We ran GGA-PBEsol on HfTiO4 (P21) (-2.25% biaxial strain in the (001) plane) and found that its calculated min. direct gap is 2.652 eV.
When 3R-MoS$_{2}$ ((0001) in-plane biaxial strain of +2.25%, no out-of-plane cell relaxation) is calculated with GFN1-xTB (tight binding) (remark: doubtful: it relaxed to a cell whose proportions differ from the given one's by over 8%), the calculated min. direct gap is 1.147 eV.
When NaNbS$_{3}$ (R3c, #161) is calculated with PBEsol0, the calculated min. direct gap is 2.027 eV.
When BaSrCa2Sn2 (Pmn21) (+5.4% shear strain between [001] and [100]) is calculated with HSE06@PBE, the calculated min. direct gap is 0.652 eV.
When HfGeO$_{4}$ (I$\bar{4}$m2, #119) is calculated with HSEsol, the calculated min. direct gap is 4.844 eV.
When AlBN$_{2}$ (P$\bar{6}$m2, #187) (lattice fixed to that of FeBN$_{2}$) is calculated with rev-vdW-DF2, the calculated min. direct gap is 2.178 eV.
When Sb2AlGaN4 (Pm) is calculated with r²SCAN, the calculated min. direct gap is 0.963 eV.
When a 2D form of BiSb$_{5}$Se$_{3}$Te$_{6}$ is calculated with PBE0@PBE, the calculated min. direct gap is 1.747 eV.
When ordered Hf$_{0.5}$Zr$_{0.5}$Se$_{2}$ (P2$_{1}$/m, #11) (ε = -3% along [100], all other strain components zero) is calculated with HSE06@PBE, the calculated min. direct gap is 1.575 eV.
When GaB7N8 (Imm2) (at 1.5 GPa) is calculated with B3LYP, the calculated min. direct gap is 3.466 eV.
When 2H-SiC (P6$_{3}$mc, #186) (-0.75% equibiaxial strain in (10$\bar{1}$0)) is calculated with PBEsol+D3(BJ), the calculated min. direct gap is 3.834 eV. In experiments on unstrained SiC (3C, F-43m), the smallest direct gap is 5.8 eV (X5v-X1c critical point transition, assigned with band calculation, reflectivity).
When ordered GaAs$_{0.75}$P$_{0.25}$ (Cm, #8) ((001) in-plane biaxial strain of -3%, no out-of-plane cell relaxation) is calculated with PBE+D3+SOC, the calculated min. direct gap is 0.798 eV. In experiments on GaAs0.75P0.25 (alloy, F-43m), the band gap is 1.72 eV (film, photoluminescence).